DFT results

We ran PBEsol on Hf3Zn2In (P4/mmm) (+0.5% uniaxial strain along [001]) and found that its mean atomic volume is 18.5 Å3/atom.
When AuNbF6 (Fm-3m) is calculated with LDA, the mean atomic volume is 19.9 Å3/atom.
When beta-InSe is calculated with r²SCAN+D3(BJ)-ATM, the mean atomic volume is 29.9 Å3/atom.
When InGa2AlAs4 (R3m) is calculated with GFN1-xTB (tight binding), the mean atomic volume is 23.7 Å3/atom.
When cubic GaAs is calculated with PBEsol+D3, the mean atomic volume is 22.7 Å3/atom. In the lab, it shows a volume of 22.59 Å³/atom (diffraction).
We ran PET-OMAD-S (machine-learned potential) on B2 PdCu (Pm-3m) (-0.5% equibiaxial strain in (111)) and found that its mean atomic volume is 12.9 Å3/atom. Experiment gives unstrained PdCu (Pm-3m) a volume of 13.34 Å³/atom (diffraction).
We ran BEEF-vdW on BaPd2Ga (R-3m) and found that its mean atomic volume is 24.5 Å3/atom.
We ran PET-OMat-S (machine-learned potential) on Li2PdO2 (Immm) and found that its mean atomic volume is 10.6 Å3/atom. Measurements on Li2PdO2 (Immm) find a volume of 10.41 Å³/atom (diffraction).